Task: estimate the B3LYP result for Sr2LaTaO6 (space group R-3, no. 148) (remark: without LO-TO splitting).
Answer: highest-frequency Γ mode without LO–TO splitting 766 1/cm

Task: estimate the LDA result for SrCd2Bi2 (space group P-3m1, no. 164) (remark: without LO-TO splitting).
Answer: highest-frequency Γ mode without LO–TO splitting 125 1/cm

Q: What does HSE06 give for YCd2SbO6 (space group R3, no. 146) (+1.5% shear deformation between [0001] and [11-20]) (remark: without LO-TO splitting)?
A: The highest-frequency Γ mode without LO–TO splitting is 723 1/cm.

Q: What does PBEsol give for alpha-copper indium diselenide (under biaxial strain of +0.8% in the (110) plane) (remark: without LO-TO splitting)?
A: The highest-frequency Γ mode without LO–TO splitting is 208 1/cm.
In the lab, unstrained CuInSe2 (I-42d) shows a highest zone-centre phonon of 212 cm⁻¹ (unpolarised far-infrared reflectivity).

Q: What does r²SCAN give for AgZnAsO4 (space group I-4) (+1.5% biaxial strain in the (001) plane) (remark: without LO-TO splitting)?
A: The highest-frequency Γ mode without LO–TO splitting is 826 1/cm.

Task: estimate the PBEsol result for BaSr2Pb3S6 (space group C2/m, no. 12) (remark: without LO-TO splitting).
Answer: highest-frequency Γ mode without LO–TO splitting 240 1/cm

Q: What does LDA give for Ta2WRh (space group Fm-3m, no. 225) (remark: without LO-TO splitting)?
A: The highest-frequency Γ mode without LO–TO splitting is 190 1/cm.

Task: estimate the PBEsol result for KAgSe (space group P4/nmm, no. 129) (remark: without LO-TO splitting).
Answer: highest-frequency Γ mode without LO–TO splitting 149 1/cm